Mo₃Co₃Ru₂ (No. 25) | DFT-HSE06 | calculated band-gap energy: 0.00 eV
Fe3CoPdIr (P3m1) | HISS | calculated band-gap energy: 0.00 eV
TaW₃Se₇Te (No. 156) | DFT (LDA) (remark: doubtful: it includes the strain energy of another functional's geometry) | formation enthalpy: -0.57 eV/atom
C₂₈H₂₆N₄S₄ (No. 2), at 3 GPa | r2SCAN+D3(BJ) | mean atomic volume: 8.7 Å³/atom; vs lab value: C28H26N4S4 (P-1) at ambient pressure: volume 10.55 Å³/atom (133 K, diffraction)